DFT results

* orthorhombic CaAl2HfO6 (#44): MACE-MPA-0 (machine-learned potential) lowest q = 0 optical phonon frequency ν_opt (minus sign if imaginary) -154.4 cm^-1
* orthorhombic Pb2BiNbO6 (#38), in the unit cell of Ba2BiNbO6: r2SCAN+rVV10 me* 0.55 m_e
* tetragonal Ti5C2N3 (#139): PBE formation energy per atom -1.43 eV per atom
* tetragonal Ba3In2O6 (#139), -2.4% (100) biaxial strain, out-of-plane dimension fixed: LDA me* 0.32 m_e
* orthorhombic Cu2NiSn (#38), under biaxial strain of -2% in the (001) plane: PET-OMat-S (machine-learned potential) strain energy 5.915 meV per atom, mean in-plane stress σ∥ (positive = tensile) -3.363 GPa
* tetragonal TlScF4 (#123): LDA (remark: doubtful) directional harmonic mean hole mass ⟨1/mh*⟩⁻¹ 1.230 m_e
* trigonal ordered Ta0.5Nb0.5MoC (#156): PET-OMat-S (machine-learned potential) (remark: without LO-TO splitting) highest Γ-point phonon frequency 633 cm^-1
* tetragonal LiLaIn6 (#123), +3% strain applied along the [110] axis: PBEsol lowest q = 0 optical phonon frequency ν_opt (minus sign if imaginary) 46.13 cm^-1
* hexagonal NbRuB (#189): RPBE calculated bandgap 0.00 eV; vs experiment: NbRuB (Pmma): band gap 0 eV (a metal, no gap)
* TaMo5 (P2/m): PET-OMAD-S (machine-learned potential) (remark: without LO-TO splitting) highest Γ-point phonon frequency 250 cm^-1
* rhombohedral ordered Hf0.75Zr0.25Mo2 (#160), under biaxial strain of -0.8% in the (0001) plane: PBEsol atomic volume 17.5 Å³/atom
* tetragonal ordered Hf0.25Zr0.25Ti0.5O2 (#82): HSE06 calculated minimum direct band gap 4.961 eV
* orthorhombic ordered Ga0.5Al0.5As0.5Sb0.5 (#25): PBE distance from Al to its farthest first-shell neighbor 2.659 Å
* WMoIrAg (Pmm2), -0.8% uniaxial strain along [100]: LDA distance from Mo to its farthest first-shell neighbor 2.818 Å, mean ε_trans 0.211 %
* NbNH (Pmn21): LDA (remark: doubtful: it includes the strain energy of another functional's geometry) formation energy per atom -0.77 eV per atom
* MgY2NiAg (Cmmm): r2SCAN (remark: doubtful: it includes the strain energy of another functional's geometry) formation energy per atom -0.35 eV per atom
* rhombohedral ordered Sn0.3Si0.7 (#160), +1% strain applied along the [11-20] axis: PET-OMAD-S (machine-learned potential) strain energy 0.572 meV per atom, stress along the uniaxial loading direction (positive for tension) 0.810 GPa
* tetragonal ZnSnO2 (#99): PBEsol+D3(BJ) (remark: doubtful) directional harmonic mean hole mass ⟨1/mh*⟩⁻¹ 0.990 m_e
* NiWO4 (P2/c), -0.75% uniaxial strain along [001]: PBEsol+U me* 1.20 m_e
* monoclinic SiO2 (#9), [100]–[010] shear strain: +1.2%: HSE06@PBE calculated minimum direct band gap 7.426 eV; vs experiment: unstrained SiO2 (P42/mnm): optical gap 8.75 eV (single crystal, 290 K, optical absorption threshold)
* rhombohedral CuGaCr2Se6 (#146): PBEsol lattice parameter along the a axis 6.354 Å, lattice constant c 16.54 Å, mass density 6.125 g/cc, avg. NN distance rNN 2.412 Å, shortest center-to-vertex distance in the Cr coordination polyhedron 2.426 Å, distance from Cr to its farthest first-shell neighbor 2.515 Å
* tetragonal ordered Ta0.5Nb0.5Ru (#139): PET-MAD-S 1.6 (machine-learned potential) (remark: doubtful: it relaxed to a cell whose proportions differ from the given one's by over 8%) lowest q = 0 optical phonon frequency ν_opt (minus sign if imaginary) 155.6 cm^-1
* monoclinic ordered W0.25Mo0.75Se0.5Te1.5 (#8), -1% strain applied along the [010] axis: rev-vdW-DF2 (remark: doubtful) me* 0.53 m_e
* orthorhombic Mn2NiZnAl4 (#47): WC calculated bandgap 0.00 eV